DFT results

| Formula | Space group | Case | experimental value | Method | Remark | Result |
|---|---|---|---|---|---|---|
| ScCu2GaO4 | P-3m1 | -3% isotropic strain within the (0001) plane | - | r2SCAN | doubtful | hole effective mass (harmonic mean over directions) 0.954 m_e |
| CaSnO2 | Pmma | - | - | LDA | - | calculated bandgap 0.63 eV |
| Ga2AlAs3 | Cm | - | - | PBE | - | average volume per atom 23.9 Å³/atom |
| Al3P2As | P3m1 | - | - | PBE | - | static ε_r 10.8 |
| RhCo3 | R-3m | - | - | PBEsol | - | in-plane ρλ product 5.236 10⁻¹⁶ Ω m²; c-axis resistivity scaling figure of merit (ρ_0λ) 6.249 10⁻¹⁶ Ω m² |
| Ba2ZrTiO6 | P4/mmm | at 8 GPa | - | PBEsol | - | average volume per atom 13.1 Å³/atom |
| ordered GaSe0.5S0.5 | P2_1/m | - | - | PBE+D3(BJ) | - | avg. NN distance at the Ga site (4 neighbors) 2.441 Å |
| InTe | P-6m2 | - | - | LDA | without LO-TO splitting | highest phonon wavenumber at q = 0 (without LO–TO splitting) 209 1/cm |
| Pb2HfTiO6 | Pmm2 | -1% biaxial strain in the (001) plane | - | HSE06 | - | calculated min. direct gap 3.659 eV |
| CaPb2Zr3O9 | P4mm | -1.5% biaxial strain in the (001) plane | - | PET-MAD-S 1.6 (machine-learned potential) | - | strain energy 4.364 meV per atom; average of the two in-plane principal stresses (tension taken as positive) -3.092 GPa |
| Sn3SeTe2 | I4/mmm | +5.4% shear strain between [001] and [100] | - | PBE | - | strain energy 4.777 meV per atom; shear stress 0.853 GPa |
| Sn2GeSi | P-4m2 | +1% biaxial strain in the (001) plane | - | PBE+D3(BJ) | without LO-TO splitting | highest phonon wavenumber at q = 0 (without LO–TO splitting) 325 1/cm |
| NbMoS3Se | - | 2D form | - | r2SCAN | doubtful | WF 6.11 eV |
| GeO2 | Fm-3m | - | GeO2 (phase not stated): formation enthalpy -2.004 eV/atom (298 K) | PW91 | doubtful: it includes the strain energy of another functional's geometry | enthalpy of formation -0.95 eV per atom |
| CdZn4S5 | R3m | +1.5% uniaxial strain along [0001] | CdZn4S5 (alloy, F-43m): band gap 3.25 eV (film, 190 nm, optical absorption) | PBEsol | - | calculated min. direct gap 1.452 eV |
| K3As5O9 | P31m | - | - | PBE | - | average volume per atom 21.6 Å³/atom |